First-principles data

Compound, Symmetry, Case, Functional, Result, experiment
PtGeSb2Te5, P3m1, -, r2SCAN+rVV10, density of states within about 0.2 eV of the Fermi level 0.635 states/eV per atom, -
CoMnVSc, P4mm, -, PBEsol, lattice constant a 2.926 Å; lattice constant c 6.058 Å; density 6.714 g/cm³; mean distance to the nearest neighbour 2.496 Å, -
HfPtSi2, Pmc21, -1.2% biaxial strain in the (010) plane, r2SCAN, volume 16.3 Å³ per atom, -
NdCsO2, I4_1/amd, -, PBE, volume 21.3 Å³ per atom, NdCsO2 (P63/mmc): volume = 20.03 Å³/atom (diffraction)